r2SCAN meta-GGA run on Ba3Sc2Cu2O5S2 (I4/mmm), biaxial ε∥ = +0.5%, (110) plane finished: a = 4.150 Å, unit cell dimension c = 27.33 Å, mass per unit volume = 5.455 g/cm³, nearest-neighbor distance averaged over all atoms = 2.316 Å, shortest center-to-vertex distance in the Ba coordination polyhedron = 2.694 Å, longest center-to-vertex distance in the Ba coordination polyhedron = 3.082 Å [measured: unstrained Ba3Sc2Cu2O5S2 (I4/mmm): a = 4.146 Å (powder XRD)]
HSE06 hybrid DFT run on NaBeBi (P4/nmm) finished: computed smallest valence-to-conduction band gap at the same k-point = 0.825 eV, hole effective mass (harmonic mean over directions) = 0.139 m_e
r2SCAN meta-GGA run on CaPtO3 (P63/mmc) finished: ΔEf = -1.53 eV per atom
B3LYP run on RuAsSe (P21), biaxial ε∥ = +1%, (001) plane finished: computed smallest valence-to-conduction band gap at the same k-point = 2.354 eV
HSE06 hybrid DFT run on C3NH5Br, free-standing 2D crystal (remark: doubtful: two programs disagree under PBEsol) finished: a = 5.519 Å
r2SCAN meta-GGA run on Y3LuS4Te2 (P1), C2 atomic arrangement finished: a = 6.767 Å, unit-cell parameter b = 6.767 Å, unit cell dimension c = 7.503 Å, mass per unit volume = 4.603 g/cm³, nearest-neighbor distance averaged over all atoms = 2.762 Å
r2SCAN meta-GGA run on ScCr2Ge2 (I4/mmm), biaxial ε∥ = -1.5%, (001) plane finished: perpendicular strain ε⊥ along the (001) normal = 0.917 %
PET-OMat-S (machine-learned potential) run on AuAlS2 (P42/m) finished: GH = 6.47 GPa, VRH Young's modulus = 14.87 GPa, elastic stiffness constant C11 = 11.81 GPa, elastic stiffness constant C12 = -3.43 GPa, elastic stiffness constant C13 = 4.27 GPa, elastic stiffness constant C33 = 55.96 GPa
DFT (PBEsol) run on Nb3GeN (Cmcm), at the lattice parameters of V3GeN finished: nearest-neighbor distance averaged over all atoms = 2.113 Å, average distance from the Nb site to its 2 nearest neighbors = 2.037 Å
r2SCAN meta-GGA run on Ti2Ga (Cmcm), +4.5% shear deformation between [001] and [100] (remark: doubtful: the average over energy may be far from the value at the Fermi level itself, and can even change the other way) finished: mean density of states in a window of roughly ±0.2 eV centred on EF = 0.895 states/eV per atom
AM05 run on LaZnSi2 (P21/m), +1.5% uniaxial strain along [100], other dimensions held finished: mean density of states in a window of roughly ±0.2 eV centred on EF = 0.368 states/eV per atom
SevenNet-0 (machine-learned potential) run on Li2HgGeS3Se (P1), ordered P1 structure with 50% unlike-atom pairs finished: bulk modulus K = 29 GPa
DFT (PBEsol) run on Sc8In2AlGa (Imm2) finished: mean density of states in a window of roughly ±0.4 eV centred on EF = 1.153 states/eV per atom
r2SCAN+D3(BJ) run on ZrTiMo2S8 (P-6m2) finished: mean density of states in a window of roughly ±0.4 eV centred on EF = 0.278 states/eV per atom
r2SCAN+rVV10 run on TaNi2Al5 (I4/mmm) finished: volume = 13.7 Å3/atom
DFT (PBEsol) run on Cs4Rb4ZnHgBi4 (C2/m), at a pressure of 1 GPa finished: effective mass of electrons = 0.23 m_e
r2SCAN meta-GGA run on ordered TiP0.5Sb0.5 (P63/mmc) finished: mean density of states in a window of roughly ±0.2 eV centred on EF = 0.355 states/eV per atom
SevenNet-0 (machine-learned potential) run on Sc4Ag2AuAl (R-3m) finished: elastic stiffness constant C44 = 10.20 GPa, VRH Poisson's ratio = 0.427, isotropic aggregate VP = 3.845 km/s, isotropic aggregate VS = 1.375 km/s, θD from elastic constants = 171.6 K
AM05 run on Au3Ge (P63/mmc) finished: mean density of states in a window of roughly ±0.2 eV centred on EF = 0.294 states/eV per atom
mBEEF run on NiAsO2 (P1), in the ferromagnetic phase finished: magnetization M = 0.25 μB/atom
r2SCAN+rVV10 run on In2P2SnO8 (P-3) finished: ΔEf = -2.01 eV per atom
r2SCAN meta-GGA run on Be2Mg3SSe4 (I-4m2) finished: elastic stiffness constant C33 = 100.7 GPa, elastic stiffness constant C44 = 27.57 GPa, VRH Poisson's ratio = 0.318, isotropic aggregate VP = 5.374 km/s, isotropic aggregate VS = 2.776 km/s, θD from elastic constants = 332.2 K
MACE-MPA-0 (machine-learned potential) run on Mg3Pd4Pb2 (P-3m1) finished: volume = 18.6 Å3/atom
optPBE-vdW run on CoPt2 (I41/amd), spins ferromagnetic finished: mean density of states in a window of roughly ±0.4 eV centred on EF = 1.212 states/eV per atom, spin polarization P close to the Fermi level = -45.52 %, largest local spin magnetic moment μ_spin = 1.908 Bohr magnetons
N12 run on BaMoPO6 (P312) finished: ΔEf = -2.24 eV per atom
HSE06+D3 run on C6H14Cl4CoSb2 (P21/c) finished: largest local spin magnetic moment μ_spin = 2.648 Bohr magnetons
HSE06 hybrid DFT run on YTa7O19 (yttrium heptatantalate) (P-6c2), biaxial ε∥ = +1%, (0001) plane finished: computed band gap = 4.79 eV
r2SCAN meta-GGA run on Co2Sn3 (R-3c) finished: mean density of states in a window of roughly ±0.2 eV centred on EF = 0.829 states/eV per atom, total energy with respect to the P63/mmc structure = 39.33 meV per atom
DFT (PBEsol) run on Nb3Pt2 (I4/mmm) finished: lowest Γ-point phonon frequency excluding acoustic modes (imaginary reported as negative) = 93.34 cm-1
DFT (PBEsol) run on Pt5Ag (P4/mmm) finished: volume = 15.3 Å3/atom
DFT (PBEsol) run on PuPt5 (R3m) finished: computed band gap = 0.00 eV
DFT (PBEsol) run on antiperovskite Cu4N finished: mean density of states in a window of roughly ±0.2 eV centred on EF = 0.345 states/eV per atom, GH = 56.15 GPa, VRH Young's modulus = 151.3 GPa, elastic stiffness constant C11 = 281.1 GPa, elastic stiffness constant C12 = 107.1 GPa, elastic stiffness constant C44 = 41.58 GPa